DFT results

- high quartz (SiO2): DFT (PBEsol) volume 13.9 Å3/atom; vs observed: volume = 13.23 Å³/atom (diffraction)
- ordered Sn0.5Ge0.5O2 in Cmmm, orthorhombic: rigid-ion Morse (force field) volume 10.6 Å3/atom
- La2Ru6Si3Ge in P-6m2, hexagonal: DFT (PBEsol) volume 16.6 Å3/atom
- MgCdZn2O4 in Cm, monoclinic: DFT (PBE) volume 13.4 Å3/atom
- ordered Ga0.25Al0.75 in Cmmm, orthorhombic: PET-OMat-S (machine-learned potential) volume 16.9 Å3/atom
- tetragonal WSi2 in I4/mmm: DFT (PBEsol) volume 13.3 Å3/atom; vs observed: volume = 13.48 Å³/atom (diffraction)
- ordered CoAl0.25Ga0.75 in Im-3m, cubic: r2SCAN meta-GGA volume 11.4 Å3/atom
- HfZrO4 in Pmmn: DFT (PBE) volume 11.4 Å3/atom
- RuVO4 in Cmmm, orthorhombic: DFT-LDA volume 9.7 Å3/atom
- Ag10P2S8I3Cl in Cm, monoclinic: MACE-MPA-0 (machine-learned potential) volume 24.7 Å3/atom
- Cs2TiBrICl4 in I4mm, tetragonal: PET-MAD-S 1.6+D3(BJ) (machine-learned potential) volume 32.1 Å3/atom
- YNbO4 in P2/c: DFT (PBEsol) volume 12.0 Å3/atom; vs observed: YNbO4 (C2/c): volume = 12.22 Å³/atom (diffraction)